Calculations on a (001) slab of Pd (palladium) (7.9 Å thick layer) with DFT-PBEsol yield a work function of 5.23 eV. In the lab, Pd (Fm-3m) shows a work function of 5.12 eV (given as chemical potential of solid metal).

Calculations on an ultrathin sheet of ordered FeSe0.75S0.25 with DFT-PBEsol (remark: doubtful) yield a work function of 4.39 eV.

Calculations on cubic LiPd2Sb (110) (#225) (4.5 Å thick layer) with DFT-PBE yield a work function of 3.88 eV.

With MS2, we obtain for trigonal MnCo2 (0001) (#164) (17.9 Å thick layer) (remark: doubtful) a work function of 4.76 eV.

With optB88-vdW, we obtain for a sheet of GeBiSbTe4 (R3m) (2 layers) (remark: doubtful) a work function of 4.56 eV.

Calculations on the (001) surface of bcc Fe (Im-3m) (8.5 Å film) with DFT-PBEsol yield a work function of 4.00 eV. Experimentally, it has a work function of 4.67 eV ((001) face).

Calculations on β-elemental tin (100) (#141) (11.9 Å thick layer) with DFT-PBE yield a work function of 4.05 eV. Experimentally, it has a work function of 4.4 eV ((100) face).

Calculations on the (100) surface of CoPdGe2 (Pmn21) (5.1 Å film) with DFT-r2SCAN yield a work function of 4.60 eV.

Calculations on orthorhombic CoPt2Ni (110) (#47) (8.7 Å thick layer) with DFT-PBE yield a work function of 5.24 eV.

Calculations on a sheet of TiOCl (Pmmn) (1 layer) with r2SCAN+D3(BJ) (remark: doubtful) yield a work function of 5.13 eV.

Calculations on an ultrathin sheet of monoclinic VPtSe2Te2 (#8) (number of layers: 2) with PBE+D3(BJ) yield a work function of 4.59 eV.

With DFT-r2SCAN, we obtain for cubic AgPb (110) (#221) (12.9 Å thick layer) a work function of 3.95 eV.